At the DFT-r2SCAN level, triclinic AgGaGeS4 (No. 1) shows a stiffness matrix element C11 of 79.6 GPa, a stiffness matrix element C12 of 22.2 GPa, a stiffness matrix element C13 of 21.4 GPa, a stiffness matrix element C22 of 55.3 GPa, a stiffness matrix element C23 of 15.3 GPa and a stiffness matrix element C33 of 65.2 GPa. At the DFT-r2SCAN level, tetragonal TiAgZn2 (No. 123) shows a modulus of rigidity (G) of 48.8 GPa, an elastic modulus of 128 GPa, a Poisson's ratio of 0.31, a ρ of 7.68 g/cm3, a bulk modulus B of 112 GPa and an elastic anisotropy (universal index) of 1.3. According to DFT-r2SCAN, monoclinic Zr2CoIrSb2 (No. 6) has a stiffness matrix element C46 of -5.7 GPa. According to DFT-r2SCAN, tetragonal Zr2Ru5GeB2 (No. 127) has a Zr-4d N(EF) per eV per Zr atom of 0.32, a Ru-4d N(EF) per eV per Ru atom of 0.41, a Ge-4s N(EF) per eV per Ge atom of 0.006, a Ge-4p N(EF) per eV per Ge atom of 0.12 and a B-2p N(EF) per eV per B atom of 0.084. At the DFT-r2SCAN level, CrPd5Sb (P4/mmm) shows a Cr-3d N(EF) per eV per Cr atom of 1.34, a Pd-4d N(EF) per eV per Pd atom of 0.29, a Sb-5s N(EF) per eV per Sb atom of 0.086 and a Sb-5p N(EF) per eV per Sb atom of 0.33. At the r2SCAN+U level, trirutile Cr2WO6 shows an AFM–PM transition temperature TN of 46 K, a mean-field transition temperature TMF of 65 K, a θCW of -27 K, a magnon bandwidth W of 17 meV, a maximum spin wave speed c_max of 4.0 km/s and a magnon velocity (minimum) of 2.7 km/s. As measured, it has a Néel temperature of 44.9 K (from the specific heat, on a polycrystal) and a Curie-Weiss temperature of -196 K. At the DFT-r2SCAN level, tetragonal BaMgRh (No. 129) shows an imaginary dielectric function ε2 (interband only) at 3 eV of 11 and an imaginary dielectric function ε2 (interband only) at 5 eV of 2.4. At the DFT-r2SCAN level, rhombohedral NaCrSe2 (No. 166) shows a stiffness matrix element C11 of 119 GPa, a stiffness matrix element C12 of 28.4 GPa, a stiffness matrix element C13 of 28.1 GPa, a stiffness matrix element C33 of 79.5 GPa, a stiffness matrix element C44 of 29.6 GPa and a stiffness matrix element C14 of 9.7 GPa. At the DFT-r2SCAN level, rhombohedral Pb4Ti3TeO13 (No. 160) shows a calculated energy gap of 1.83 eV. At the r2SCAN + SOC level, Sr2InGaO5 (Cmc21) shows a r2SCAN band gap with spin-orbit coupling of 2.94 eV. According to r2SCAN+rVV10 shifted to the HSE06 gap, monoclinic Ba2DyPaS6 (No. 14) (remark: 4f levels left out) has a direct absorption onset at α = 1 μm⁻¹ of 3.24 eV, a calculated energy difference ΔE (absorption onset minus band gap) of 0.09 eV, a direct absorption onset at α = 10 μm⁻¹ of 3.37 eV, an optical absorption coefficient for vertical transitions at a wavelength of 589 nm of 0.00 per μm and a η_max of an ideal 0.5 μm thick solar cell (direct transitions only) of 2.6 %. At the DFT-r2SCAN level, tetragonal YNi3Si3 (No. 139) shows a stiffness matrix element C11 of 282 GPa, a stiffness matrix element C12 of 79.8 GPa, a stiffness matrix element C13 of 125 GPa, a stiffness matrix element C33 of 245 GPa, a stiffness matrix element C44 of 102 GPa and a stiffness matrix element C66 of 53.5 GPa. At the DFT-r2SCAN level, Ca2Ni4InSn3 (P-4m2) shows an imaginary dielectric function ε2 (interband only) at 0.5 eV of 83, an imaginary dielectric function ε2 (interband only) at 0.75 eV of 38, an imaginary dielectric function ε2 (interband only) at 1 eV of 25, an imaginary dielectric function ε2 (interband only) at 1.25 eV of 18, an imaginary dielectric function ε2 (interband only) at 1.5 eV of 14 and an imaginary dielectric function ε2 (interband only) at 2 eV of 12. At the DFT-r2SCAN level, orthorhombic CaPd3In5 (No. 63) shows a lightness (L*) of 81, a CIE 1976 a* coordinate of 1, a CIELAB yellow-blue coordinate b* of 4 and a chroma in the CIE L*a*b* colour space of 4. At the DFT-r2SCAN level, LaSbS3 (Pnma) shows an average Bader volume per La atom of 21.2 Å^3, an average Bader volume per Sb atom of 20.1 Å^3 and an average Bader volume per S atom of 25.8 Å^3. According to DFT-HSE06, triclinic P4O7S (No. 2) has a calculated energy gap of 5.16 eV.